hexagonal Sr₃SiO [P6₃cm], start: r²SCAN / G0W0@r2SCAN / least direct gap by G0W0 from r2SCAN 1.80 eV / excess of the least direct gap over the band gap by G0W0 from r2SCAN 0.13 eV [measured: Sr3SiO (Pnma): optical gap = 0.84 eV (from a Tauc plot for a direct gap, at room temperature, by diffuse reflectance, on a pressed powder)]
trigonal InSi₁₈As₆ [P3̄1m] / r2SCAN meta-GGA / shear modulus 23 GPa / Young's modulus 56 GPa
orthorhombic NbTi₃C₄ [Cmmm], H in an interstitial position / r2SCAN meta-GGA / change of the cell's net moment with one H atom added 0.00 μB
(103)-oriented orthorhombic Ac₃P₂S surface [Immm] / r2SCAN+rVV10 / work function 2.38 eV
trigonal HfPdS₂ [P3m1] / G0W0@r2SCAN (with r2SCAN's spin-orbit coupling added) / calculated least direct gap by G0W0 with spin-orbit coupling 1.12 eV / calculated excess of the least direct gap over the band gap by G0W0 with spin-orbit coupling 0.00 eV
tetragonal Mn₄WSb₄ [I4/m] / r2SCAN meta-GGA / bulk modulus 50 GPa
massicot (PbO) / r2SCAN meta-GGA / density 9.04 g/cm³ / energy above competing phases 11 meV/atom / cohesive energy 4.07 eV/atom [measured: density = 9.641 g/cm³ (massicot (β), X-ray density), cohesive energy = 3.4134 eV per atom (yellow, 0 K)]
monoclinic AlGaSi₂C₂N₂ [Pm] / r2SCAN meta-GGA / density 4.03 g/cm³ / energy above competing phases 119 meV/atom / cohesive energy 5.73 eV/atom
hexagonal Ir₂CaBa₃O₉ [P6₃/mmc], neutral O vacancy defect / r2SCAN meta-GGA / change of the net moment by a vacancy 3.05 μB
MgPt2Al [P4/mmm] / r2SCAN meta-GGA / net magnetic moment 0.00 μB per atom
rhombohedral Ca₄BaTe₅ [R3̄m] / r2SCAN+rVV10 / bulk modulus 39 GPa
orthorhombic VAuO₃ [Pbcm] / HSE06 with spin-orbit coupling / excess of the least direct gap over the band gap by HSE06 with spin-orbit coupling 0.03 eV / narrowing of HSE06's band gap by spin-orbit coupling 0.10 eV
TlScS2 [R-3m], (0001) surface, another cut / r2SCAN+rVV10 (remark: may be polar) / surface energy 0.92 J/m²
tetragonal Hf₂N [I4₁/amd] / r2SCAN meta-GGA / shear modulus 98 GPa / Young's modulus 251 GPa
(0001)-oriented trigonal Ir₃Ru₂B₃ surface [P3m1] / r2SCAN meta-GGA / adsorption energy of O by r2SCAN 0.68 eV / adsorption energy of N by r2SCAN 0.15 eV / adsorption energy of N less that of O by r2SCAN -0.54 eV
orthorhombic BeSiP₂ [Cmmm] / r2SCAN meta-GGA / formation energy -0.36 eV per atom
rhombohedral Pt₄Er₃ [R3̄] / r2SCAN meta-GGA / bulk modulus 131 GPa
rhombohedral In₃ScO₆ [R3̄] / r2SCANh / net magnetic moment 0.00 μB per atom
hexagonal AuCaSb [P6₃mc] / r2SCAN meta-GGA / shear modulus 29 GPa / Young's modulus 73 GPa
orthorhombic BeBCN₃ [C222₁] / r2SCAN meta-GGA / volume 6.0 Å³ per atom
orthorhombic InCdLiO₃ [Imm2] / HSE06 hybrid DFT / calculated least direct gap 2.96 eV / calculated band gap with spin-orbit coupling 2.25 eV
palmierite-type V₂Pb₃O₈ / r2SCAN meta-GGA / formation energy -2.05 eV per atom [measured: V2Pb3O8 (P21/c): formation enthalpy = -2374 kJ/mol (298 K)]
monoclinic Lu₂Si₂O₇ [C2/m] / G0W0@r2SCAN (with r2SCAN's spin-orbit coupling added) / calculated least direct gap by G0W0 with spin-orbit coupling 7.49 eV / calculated excess of the least direct gap over the band gap by G0W0 with spin-orbit coupling 0.00 eV
orthorhombic Ga₂CdSiP₄ [Pmn2₁] / r2SCAN+rVV10 / volume 20.6 Å³ per atom
2H-TaSe2 [P63/mmc], scheme: MBD-FI, parts: layers / the tool for HSE06 with many-body dispersion / exfoliation energy in HSE06 without a dispersion term -2.9 meV/Å²
NiGa4 [I4/mmm] / r2SCAN meta-GGA / bulk modulus 85 GPa
Mn3In3TiSbO12 [P213] / r2SCAN+U (remark: the magnetic order is undecided) / net magnetic moment 0.00 μB per atom
(110)-oriented monoclinic LaAsO₃ surface [P2₁/m] / r2SCAN+rVV10 / semilocal ionisation energy 5.65 eV / semilocal electron affinity 2.51 eV
HfVO3 [R-3] / r2SCAN+U / net magnetic moment 0.00 μB per atom
orthorhombic SrLiAs [Pnma] / the study of doping limits (r2SCAN, against HSE06's band edges) / p-type doping limit above the valence-band top -0.76 eV / n-type doping limit below the conduction-band bottom -0.08 eV
Zn3In2GaAs3Te3 [Pmm2], (010) surface / r2SCAN+rVV10 / surface energy 0.43 J/m²
Ca15MgBi8I8 [Pc], neutral I vacancy, I-rich / r2SCAN+rVV10 / formation energy 3.72 eV